Crystal	Symmetry	System	experiment	Method	Remark	Calculated minimum direct band gap [eV]
MgSnN2(110) surface	I-42d	5.1 Å thick layer	bulk MgSnN2 (alloy, Fm-3m): band gap = 2.3 eV	HSE06	-	1.642
Ga3Al2PAs4	Cm	-	-	HISS+SOC	-	2.342
CsTiSeS2	P-1	(100) surface, 21.5 Å film	-	HSE06	-	1.844
FrCuO(100) surface	Cmcm	6.1 Å thick layer	-	r2SCAN	-	0.833
Ag3PTe4(100) surface	Pmn2_1	8.6 Å thick layer	-	HSE06	-	1.915
In2GaAlTe4	C2	(100) surface, 7.0 Å film	-	HSE06	-	1.858
CsAu2P	Cmcm	(010) surface, 21.6 Å film	-	HSE06	-	1.637
BaZrN2	P4/nmm	(100) surface, 6.2 Å film	bulk BaZrN2 (P4/nmm): smallest direct gap = 1.99 eV (298 K, diffuse reflectance)	GW (G0W0@r²SCAN)	-	2.187
RbHS	R3m	-	-	HSE12s	-	4.237
ZnO2(110) surface	Pa-3	8.6 Å thick layer	-	PBEsol	-	1.502
K2Sn3Te5	C2/m	(100) surface, 6.8 Å film	-	PBEsol	-	0.361
PtSe	P42/m	-	-	TASK	-	0.542
Cd3S2Se(010) surface	Fdd2	6.3 Å thick layer	-	HSE12	-	2.920
InSeO3F	P21/m	(010) surface, 10.2 Å film	-	HSE03	-	4.855
Ge2Si(101) surface	I4_1/amd	H-terminated 11.6 Å slab	-	LDA	-	0.967
InGaBP3	Cm	(010) surface, 7.3 Å film	-	HSE06	-	1.357
Ga3AlAs2Sb2(010) surface	Cm	10.5 Å thick layer	-	sX-LDA	-	0.920
Cd2Zn3S2Se3(100) surface	Imm2	6.0 Å thick layer	-	HSE06	-	2.525
BeZnGe2As4	I-4	-	-	HSE06	-	1.567
In3Al2AsSb4(100) surface	I-4m2	4.5 Å thick layer	-	HSE06	-	1.211
Pb4S3Se(100) surface	Pmmn	10.5 Å thick layer	-	HSE06	-	0.432
Ga3AlP2Sb2	R3m	(11-20) surface, 8.2 Å film	-	HSE06	-	1.816
MgCdZnTe3	-	(010)-oriented film, thickness: approx. 9 Å, indexing: ordered cell, substitution: S for outermost Te	-	PBEsol	-	1.397
ScTaS4	P2/m	sheet, 3 layers	-	r²SCAN-L	-	0.332
ScCuOS	P4/nmm	(100) surface, 10.8 Å film	-	HISS	doubtful: the cells may differ in a second way, such as a distortion that only some of them made, so their differences needn't come from the stated change	3.072
SrPtTeO6(11-20) surface	P312	10.5 Å thick layer	-	r2SCAN	-	0.955
MgCN2(110) surface	I-42d	6.3 Å thick layer	-	r2SCAN	-	5.017
CaZnAsCl	R-3m	nanosheet, 1L	-	optB86b-vdW	-	0.877
Cs2PtF4Cl2(100) surface	I4/mmm	13.9 Å thick layer	-	PBEsol	-	1.893
CaAs2	Pnma	(010) surface, 3.8 Å film	-	PBEsol	-	0.631
Li2TeF6	P-31m	(11-20) surface, 10.1 Å film	-	PBEsol	-	4.173
Ba2V2O7	C2/m	-	Ba2V2O7 (P-1): band gap = 3.09 eV (powder, UV-visible absorption edge)	PBEsol	-	3.425